Computed values

Crystal  Symmetry  Method  Theoretical band gap E_g [eV]  measured
tetragonal BiOBr  P4/nmm  PBE+D3(BJ)  2.17  band gap = 2.92 eV (experimental value quoted from Springer Materials)
AgHgAsS3  Cc  PBE0@PBE  2.71  band gap = 1.9 eV (powder)
WTeO₆  P2₁, #4  HSE06  1.72  -
Ag₃Cu₃Al₂  Pmm2, #25  AM05  0.00  -